{"formula": "C2F4", "sg": "P2_1/c", "xc": "HSE", "theoretical band gap [eV]": 6.42}
{"formula": "Ba3As2O8", "sg": "R-3m", "xc": "Boltzmann equation in r²SCAN", "share of the lattice thermal conductivity that is tunnelling between modes in r2SCAN at 300 K [%]": 18.32, "ratio of the best direction's lattice thermal conductivity to the worst's at 300 K by the Boltzmann equation in r2SCAN": 1.25, "lattice thermal conductivity in its worst direction at 300 K by the Boltzmann equation in r2SCAN [W/(m K)]": 1.37, "mean width of the phonons, as a share of their frequency, in r2SCAN at 300 K [%]": 4.5, "mean lattice thermal conductivity at 300 K by the Boltzmann equation in r2SCAN [W/(m K)]": 1.48}
{"formula": "rock-salt ScSe", "sg": "Fm-3m", "xc": "GGA-PBEsol", "logarithmic mean energy of the phonons that couple [meV]": 12.5, "London penetration depth without defects [nm]": 45, "coherence length without defects [nm]": 64, "spread of the superconducting gap over the Fermi surface [%]": 66, "product of λ and the phonons' mean square energy [meV²]": 209}
{"formula": "In3AsP2", "sg": "Imm2", "xc": "r²SCAN", "volume [Å³ per atom]": 26.6}
{"formula": "SnCuTi", "sg": "P6_3mc", "xc": "r²SCAN+rVV10, from the optical spectrum", "plasma energy of the free electrons [eV]": 2.14}
{"formula": "ZrGeTe4", "sg": "Cmc2_1", "xc": "HSE06+D3", "volume [Å³ per atom]": 27.3, "observed": "volume = 29.04 Å³/atom (150 K, diffraction)"}
{"formula": "GaMg", "sg": "I4_1/a", "xc": "r²SCAN", "phonon-limited resistivity at 300 K along the best direction [μΩ cm]": 20.14}
{"formula": "Ag2MgSiTe4", "sg": "I-42m", "xc": "Boltzmann equation in r²SCAN", "share of the lattice thermal conductivity that is tunnelling between modes in r2SCAN at 300 K [%]": 7.86, "ratio of the best direction's lattice thermal conductivity to the worst's at 300 K by the Boltzmann equation in r2SCAN": 1.44, "lattice thermal conductivity in its worst direction at 300 K by the Boltzmann equation in r2SCAN [W/(m K)]": 0.89, "mean width of the phonons, as a share of their frequency, in r2SCAN at 300 K [%]": 3.9, "mean lattice thermal conductivity at 300 K by the Boltzmann equation in r2SCAN [W/(m K)]": 1.15}
{"formula": "Cs3BAsP", "sg": "Cc", "case": "(001) surface", "xc": "r²SCAN", "surface energy [J/m²]": 0.21}
{"formula": "clinopyroxene MgCaGe2O6", "xc": "r²SCAN", "density [g/cm³]": 4.28, "energy above competing phases [meV/atom]": -18, "cohesive energy [eV/atom]": 5.32}
{"formula": "Al2CuAgTe2Se2", "sg": "C2", "xc": "r²SCAN+rVV10", "lattice thermal conductivity along a at 300 K by the Boltzmann equation in r2SCAN [W/(m K)]": 1.80, "lattice thermal conductivity along b at 300 K by the Boltzmann equation in r2SCAN [W/(m K)]": 1.52, "lattice thermal conductivity along c at 300 K by the Boltzmann equation in r2SCAN [W/(m K)]": 1.98, "free path beyond which half of the heat is carried at 300 K by the Boltzmann equation in r2SCAN [nm]": 56.1, "mean lattice thermal conductivity with one isotope of each element at 300 K by the Boltzmann equation in r2SCAN [W/(m K)]": 1.84, "share of the heat-carrying phonons' scattering that is by four-phonon collisions at 300 K by the Boltzmann equation in r2SCAN [%]": 21.7}
{"formula": "SbSe2", "sg": "C2/m", "xc": "r²SCAN+rVV10", "exfoliation energy [meV/Å²]": 21.4}
{"formula": "spinel Ga2CoO4", "xc": "Boltzmann equation in the hybrid HSE06", "remark": "without scattering by spins", "ratio of the best direction's lattice thermal conductivity to the worst's at 300 K by the Boltzmann equation in HSE06": 1.00, "lattice thermal conductivity in its worst direction at 300 K by the Boltzmann equation in HSE06 [W/(m K)]": 24.71, "mean lattice thermal conductivity in HSE06 at 300 K [W/(m K)]": 24.71, "observed": "thermal conductivity = 13.4 W/(m K) (spinel, single crystal, 298 K)"}
{"formula": "V5GeB2", "sg": "I4/mcm", "case": "(0 0 1) slab", "xc": "r²SCAN+rVV10", "work function [eV]": 4.78}
{"formula": "Pd6Te", "sg": "R-3m", "case": "(10-17) surface", "xc": "r²SCAN", "surface energy [J/m²]": 1.18}
{"formula": "GaHf2N", "sg": "P6_3/mmc", "xc": "Eliashberg theory (on r²SCAN's linear response, with PBEsol's spin-orbit correction)", "Sommerfeld coefficient γ in r2SCAN, with any correction for spin-orbit coupling [mJ/(mol K²)]": 3.91, "superconducting temperature by anisotropic Eliashberg theory in r2SCAN, with any correction for spin-orbit coupling [K]": 0.5, "electron-phonon coupling λ": 0.40, "superconducting temperature by isotropic Eliashberg theory [K]": 0.3, "London penetration depth without defects in r2SCAN, with any correction for spin-orbit coupling [nm]": 56, "coherence length without defects in r2SCAN, with any correction for spin-orbit coupling [nm]": 1759}
{"formula": "Ga3Ti10Sb3", "sg": "P-62m", "xc": "r²SCAN", "volume [Å³ per atom]": 17.5}
{"formula": "PdCa2Ge3", "sg": "P6/mmm", "xc": "r²SCAN", "density [g/cm³]": 5.12, "energy above competing phases [meV/atom]": -39, "cohesive energy [eV/atom]": 4.06, "states at Fermi level [per eV per atom]": 0.21}
{"formula": "GaSbS4", "sg": "P2/m", "xc": "strained cells' levels (r²SCAN, without spin-orbit coupling)", "electrons' deformation potential [eV]": 1.3}
{"formula": "InNiZr", "sg": "P-62c", "xc": "r²SCAN", "volume [Å³ per atom]": 17.7}
{"formula": "Rh4Sc3Li", "sg": "Im-3m", "xc": "r²SCAN", "energy of formation [eV per atom]": -0.84}
{"formula": "1T-TiTe2", "xc": "optB86b-vdW", "density [g/cm³]": 6.34, "energy above competing phases [meV/atom]": -28, "states at Fermi level [per eV per atom]": 0.50, "observed": "density = 6.24 g/cm³"}
{"formula": "Pr2NCl", "sg": "P6_3/mmc", "case": "(10-10) slab", "xc": "r²SCAN+rVV10", "surface energy [J/m²]": 1.15}
{"formula": "InSb3S6", "sg": "R3m", "xc": "HSE06+D3", "net moment [μB per atom]": 0.00}
{"formula": "Ba5Si8O21", "sg": "C2/c", "case": "temperature: 300", "xc": "PET-MAD, anharmonic (SCPH), static frequency at 300 K, on a structure that the potential relaxed and DFT didn't", "static frequency of the lowest optical mode at Γ at 300 K by SCPH in a learned potential [cm⁻¹]": -30}
{"formula": "ReRbO4", "sg": "I4_1/a", "case": "(1 0 1) slab", "xc": "r²SCAN", "surface energy [J/m²]": 0.20}
{"formula": "Mn3LiI8", "sg": "R-3m", "case": "temperature: 300, mass of: Li, mass: 108.0", "xc": "Boltzmann equation in r²SCAN+rVV10, with Li's mass set to 108", "remark": "without scattering by electrons or spins; metallic, and in good metals electrons carry most of the heat; the lattice part leaves out scattering by electrons, so may be too high", "mean lattice thermal conductivity at 300 K by the Boltzmann equation in r2SCAN, with one element's mass changed [W/(m K)]": 0.84, "lattice thermal conductivity in its best direction at 300 K by the Boltzmann equation in r2SCAN, with one element's mass changed [W/(m K)]": 1.08, "lattice thermal conductivity in its worst direction at 300 K by the Boltzmann equation in r2SCAN, with one element's mass changed [W/(m K)]": 0.37, "ratio of the best direction's lattice thermal conductivity to the worst's at 300 K by the Boltzmann equation in r2SCAN, with one element's mass changed": 2.90, "mean lattice thermal conductivity with one isotope of each element at 300 K by the Boltzmann equation in r2SCAN, with one element's mass changed [W/(m K)]": 0.85, "lattice thermal conductivity along a at 300 K by the Boltzmann equation in r2SCAN, with one element's mass changed [W/(m K)]": 1.08}
{"formula": "FeY6Si2S14", "sg": "P3", "xc": "r²SCAN", "density [g/cm³]": 3.82, "energy above competing phases [meV/atom]": -10, "cohesive energy [eV/atom]": 5.30}
{"formula": "MnZnGeO4", "sg": "Pnma", "xc": "r²SCAN+U", "bulk modulus [GPa]": 128}
{"formula": "ZnInAsSe", "sg": "R3m", "xc": "Boltzmann equation in r²SCAN+rVV10", "share of the lattice thermal conductivity that is tunnelling between modes at 300 K by the Boltzmann equation in r2SCAN [%]": 1.00, "ratio of the best direction's lattice thermal conductivity to the worst's at 300 K by the Boltzmann equation in r2SCAN": 1.08, "lattice thermal conductivity in its worst direction at 300 K by the Boltzmann equation in r2SCAN [W/(m K)]": 9.84, "mean width of the phonons, as a share of their frequency, at 300 K by the Boltzmann equation in r2SCAN [%]": 1.60, "mean lattice thermal conductivity in r2SCAN with dispersion forces at 300 K [W/(m K)]": 10.1}
{"formula": "BiCaO3", "sg": "R3", "xc": "r²SCAN", "shear modulus [GPa]": 47, "Young's modulus [GPa]": 124}
{"formula": "SrAs2O6", "sg": "P-31m", "xc": "r²SCAN", "density [g/cm³]": 4.92, "energy above competing phases [meV/atom]": -100, "cohesive energy [eV/atom]": 4.63}